Calculated properties

Sb2Te2S (R-3m)
functional: HSE06+D3
V/N: 27.6 A^3/atom

TiTaN2 (P4/mmm)
functional: DFT-r2SCAN
V/N: 10.1 A^3/atom

GaMo$_4$Te$_4$Se$_4$ (F-43m)
functional: DFT-r2SCAN
V/N: 23.8 A^3/atom
expt.: volume = 23.03 Å³/atom (diffraction)

Mo$_2$Ga$_5$ (P4/mbm)
functional: DFT-r2SCAN
V/N: 15.8 A^3/atom

Hf$_3$SiO$_8$ (I-42m)
functional: r2SCAN+rVV10
V/N: 10.5 A^3/atom

Ag$_2$MgGeO$_4$ (Pc)
functional: DFT-r2SCAN
V/N: 13.8 A^3/atom

red zinc diphosphide
functional: r2SCAN+rVV10
V/N: 19.4 A^3/atom
expt.: volume = 19.99 Å³/atom (diffraction)

Ba$_2$CaAs$_2$ (Ibam)
functional: r2SCAN+rVV10
V/N: 35.2 A^3/atom

Ba2CdAsP (Cmc21)
functional: HSEsol
V/N: 30.6 A^3/atom

silicon(IV) selenide (Fdd2)
functional: HSE06+D3
V/N: 26.2 A^3/atom
expt.: SiSe2 (Ibam): volume = 28.25 Å³/atom (diffraction)

Tb2SbO2 (I4/mmm)
functional: DFT-r2SCAN
V/N: 19.8 A^3/atom

D03 Fe$_3$Ga
functional: OFR2
V/N: 11.6 A^3/atom
expt.: Fe3Ga (Pm-3m): volume = 12.45 Å³/atom (diffraction)

Sr$_3$Ni$_4$As$_4$ (Immm)
functional: DFT-r2SCAN
V/N: 19.4 A^3/atom

Ti$_4$In$_2$CO (P-3m1)
functional: DFT-r2SCAN
V/N: 14.7 A^3/atom

Mg3(BO3)2 (Pnnm)
functional: DFT-HSE06
V/N: 9.3 A^3/atom
expt.: volume = 9.29 Å³/atom (diffraction)

BaLa$_4$Cu$_4$FeO$_{13}$ (P4/m)
functional: r2SCAN+U
V/N: 12.6 A^3/atom